Simulation summary

Q: What does PET-OMat-S (machine-learned potential) give for Au5La [P6/mmm]?
A: The mean atomic volume is 21.5 Å³/atom.

Q: What does PBEsol+D3(BJ) give for HgCd2SeTe2 [C2]?
A: The CBM effective mass is 0.27 m_e.

Q: What does DFT-PBEsol give for PbAuAgO2 [C2/c]?
A: The CBM effective mass is 0.42 m_e.

Task: estimate the DFT-HSE06 result for Al6AgCuW4 [C2/m] (remark: without LO-TO splitting).
Answer: highest phonon wavenumber at q = 0 (without LO–TO splitting) 386 cm-1

Q: What does DFT-PBEsol give for ordered CdSnAs1.5Sb0.5 [C2]?
A: The E_f is -0.06 eV per atom.

Task: estimate the DFT-HSE06 result for Mn3N [P6322] (remark: not the ground state).
Answer: density of states within about 0.2 eV of the Fermi energy 0.317 states/eV per atom, spin polarisation near the Fermi level -86.28 % and largest atomic spin magnetic moment 3.888 Bohr magnetons

Task: estimate the DFT-PBEsol result for Pd3NiSi2 [P-4m2].
Answer: theoretical band gap 0.00 eV

Task: estimate the DFT-r2SCAN result for Sb3Ga2PAs4 [Imm2].
Answer: mean atomic volume 27.2 Å³/atom

Q: What does r2SCAN0 give for Sr2Ga2Al2TeS7 [Cm] (+2.4% uniaxial strain along [100], other dimensions held)?
A: The theoretical band gap is 4.71 eV.

Q: What does SevenNet-l3i5+D3(BJ) (machine-learned potential) give for Ca4MgTe5 [Immm]?
A: The VRH shear modulus G is 21.13 GPa, the Young's modulus (Voigt–Reuss–Hill average) is 54.34 GPa, the frequency of the highest optical mode at Γ in the computed cell is 197.7 cm-1, the polycrystalline Poisson's ratio ν (Hill average) is 0.286, the longitudinal sound speed in the polycrystalline material is 3.935 km/s and the isotropic aggregate V_S is 2.155 km/s.

Measurements on AlNi3 (Pm-3m) find an ordered moment of 0.075 μB (cubic Cu3Au type (L1_2), for Ni, magnetisation).
Q: What does DFT (LDA) give for L12 AlNi3 (remark: doubtful: the smearing may have much effect on the result)?
A: The spin polarisation near the Fermi level is -15.22 % and the largest atomic spin magnetic moment is 0.119 Bohr magnetons.

Task: estimate the PET-MAD-S 1.6 (machine-learned potential) result for ordered In0.8Ga0.2As [I-4].
Answer: VRH shear modulus G 27.87 GPa, Young's modulus (Voigt–Reuss–Hill average) 71.78 GPa, C11 87.35 GPa, C12 37.40 GPa, C13 44.62 GPa and C33 79.84 GPa